Al6 Co5 [C2/m], substitutional Sn impurity at the Al site (Sn_Al) (12-fold site), 1 in 18 by rev-vdW-DF2 -> electronic density of states near the Fermi level (within about 0.4 eV) 0.467 states/eV per atom
magnesium chromate (MgCrO4) [C2/m] by PBEsol -> theoretical largest gap near EF 2.355 eV, theoretical energy separation between the highest filled and lowest empty states 2.355 eV
(110) Nb1 Ru4 Y3 surface [P4/mmm], 11.6 Å film by r²SCAN -> surface energy γ 1.72 J/m2
(100) Co2 Ni1 Pd1 surface [I-4m2], 7.3 Å film by PBEsol -> work function φ 4.90 eV
HgZnSe2 [I-42d], (110) surface, 10.4 Å film by r²SCAN -> CBM depth below vacuum 4.45 eV
ordered Sn0.375Si0.625 [P-4m2], neutral vacancy on the Si sublattice (V_Si) (next to 2 Si and 2 Sn), 32-atom cell, Sn-rich by r²SCAN (remark: doubtful: it includes the strain energy of another functional's geometry) -> defect formation energy 2.67 eV
Ti4AgIn3 [I4/mmm], neutral Ag vacancy, 32-atom cell, from the pure elements by PBEsol -> defect formation energy 1.94 eV
ordered Sr0.75Ca0.25Al2 [R3m], substitutional K impurity at the Sr site (K_Sr) (next to 12 Al, 3 Ca and 1 Sr), 1 in 12 by r²SCAN -> electronic density of states near the Fermi level (within about 0.4 eV) 0.494 states/eV per atom
O12 Re1 U3 [Im-3m] by PBEsol -> B0 163 GPa
ordered Sc2AsSe0.5S0.5 [P2/m], substitutional Br impurity at the S site (Br_S), 1 in 4 by LDA (remark: doubtful: it includes the strain energy of another functional's geometry) -> substitution energy E_sub 1.49 eV
Ir1 O4 Rb3 [I4/mmm] by PBEsol -> formation energy from the elements -1.24 eV per atom
Al3 Pd1 [Pnma] by r2SCAN-L -> electronic density of states near the Fermi level (within about 0.4 eV) 0.254 states/eV per atom
Bi1 Ca1 Na3 Sb2 Sr2 [Amm2] by PBEsol -> theoretical largest gap near EF 0.670 eV, theoretical energy separation between the highest filled and lowest empty states 0.670 eV
Ca2 Co1 Sn8 [P4/mmm], neutral vacancy on the Sn sublattice (V_Sn) (site 2 of 3), 33-atom cell by PBEsol -> electronic density of states near the Fermi level (within about 0.4 eV) 0.504 states/eV per atom
As2 Mg2 Y1, (11-20)-oriented slab, about 11 Å thick (on the ordered crystal's own axes), with Al for the outermost Mg by r²SCAN -> work function φ 3.93 eV
(11-20) Co1 H6 K2 Mg1 surface [P-3m1], 8.6 Å film by LDA -> electronic density of states near the Fermi level (within about 0.2 eV) 0.336 states/eV per atom
MgZnO2 [Pmma] by r²SCAN -> unit-cell parameter a 8.469 Å, b 3.001 Å, unit cell dimension c 5.984 Å
(100) Al2 Ga1 N3 surface [C2/m], 12.3 Å film by PBEsol -> ionization potential 4.73 eV
(101) Sb2 Ti5 Zn1 surface [I4/mcm], 9.2 Å film by r2SCAN+SOC -> electronic density of states near the Fermi level (within about 0.2 eV) 1.037 states/eV per atom
Br6 Na1 Rb2 Rh1 [P-3m1] by r²SCAN -> atomic volume 33.3 Å3/atom
O1 S1 Sc2 Zr6 [Fm-3m] by AM05 -> theoretical Eg 0.00 eV
bismuth dioxide (BiO2) [P-1], substitutional Re impurity at the Bi site (Re_Bi) (6-fold site), 1 in 12 by LDA -> theoretical largest gap near EF 0.471 eV, theoretical energy separation between the highest filled and lowest empty states 0.319 eV [experimental value: undoped BiO2 (C2/c): optical gap 2.0 eV (at an unstated temperature)]
(110) Nb8 Rh1 surface [I4/mmm], 20.5 Å film by HSE06 -> electronic density of states near the Fermi level (within about 0.2 eV) 0.735 states/eV per atom
Mo1 S3 Se1 Ta1 [P-3m1], neutral vacancy on the Se sublattice (V_Se), 36-atom cell, from the pure elements by rMS-RPBEl (remark: doubtful: it includes the strain energy of another functional's geometry) -> defect formation energy 1.90 eV
Au1 Ca2 Pt1 [P4/mmm], substitutional Pd impurity at the Au site (Pd_Au), 1 in 8 by HSE12s -> electronic density of states near the Fermi level (within about 0.4 eV) 0.341 states/eV per atom
actinium oxybromide (AcOBr) [P4/nmm] by r²SCAN -> unit-cell parameter a 4.308 Å, unit cell dimension c 7.598 Å [experimental value: a = 4.27, c = 7.4 Å (PbFCl type, X-ray diffraction)]
CsRb2CrF6 [Fm-3m] by r2SCAN+rVV10 (remark: doubtful: the cell and its end members may not have kept one structure) -> ΔE_mix vs. Fm-3m Rb3CrF6 and Fm-3m Cs3CrF6 55.90 meV/atom
TaTiVSnS8 [P2/m] by HSE06+D3(BJ) -> largest on-site spin moment 1.825 μ_B
Mn1 Ni4 Pt4 [I4/mmm] by r²SCAN -> theoretical Eg 0.00 eV
(100) Pt7 Si2 Zn1 surface [I4/mmm], 3.9 Å film by HSE06 -> theoretical Eg 0.00 eV
(110) monoclinic nickel tungstate surface, 10.6 Å film by SCAN+rVV10 (remark: not the ground state) -> largest on-site spin moment 1.670 μ_B
(11-20) Ba2 Ni1 Rh1 surface [R3m], 6.4 Å film by r²SCAN -> work function φ 2.26 eV